DFT results

Q: What does r²SCAN+rVV10 give for Sr2Pt10H (Cmmm, #65)?
A: The volume is 17 Å³ per atom.

Q: What does BEEF-vdW give for YbBeSi (P63/mmc, #194)?
A: The volume is 18 Å³ per atom.

Task: estimate the DFT (r2SCAN) result for CaHgSn2O6 (Pmn21, #31).
Answer: volume 12 Å³ per atom

Q: What does DFT (r2SCAN) give for Ca2ReH6 (Fm-3m, #225)?
A: The volume is 11 Å³ per atom.

Q: What does DFT (r2SCAN) give for K3Sb4O10(BO3) (P-1, #2)?
A: The volume is 14 Å³ per atom.
In experiments on it, the volume is 14.25 Å³/atom (diffraction).

Q: What does DFT (r2SCAN) give for gallium sesquisulfide (Cm, #8)?
A: The volume is 22 Å³ per atom.
As measured, Ga2S3 (Cc) has a volume of 21.34 Å³/atom (294 K, diffraction).

Q: What does r²SCAN+rVV10 give for YBi2Te (P4/nmm)?
A: The volume is 31 Å³ per atom.

Task: estimate the r²SCAN+rVV10 result for trichloroborane (P63/m, #176).
Answer: volume 25 Å³ per atom
Experimentally, it has a volume of 26.21 Å³/atom (diffraction).